Calculated properties

## AuCu₃Sn₄ in C2/m, +4.5% shear deformation between [010] and [100]
DFT (PBEsol) results
DOS within ~0.2 eV of E_F: 0.319 states/eV per atom
strain energy: 4.921 meV per atom

## ordered PbZr₀.₅Hf₀.₅O₃ in Pmm2
DFT (PBE) results
calculated minimum vertical band gap: 2.473 eV

## MnPdPtCo in P4mm
DFT (PBE) results
DOS within ~0.2 eV of E_F: 1.307 states/eV per atom
avg. Fermi velocity v_F: 2.434 10⁵ m/s
spin polarization around the Fermi energy: -14.64 %
maximum site-projected spin moment: 3.260 Bohr magnetons

## BN in P-6m2, -1.6% biaxial strain in the (0001) plane
DFT-LDA results
remark: without LO-TO splitting
highest-frequency Γ mode without LO–TO splitting: 1488 cm⁻¹
expt.: unstrained BN (hexagonal, P63/mmc): highest zone-centre phonon = 1370 cm⁻¹ (Lorentz oscillator parameters from literature infrared data)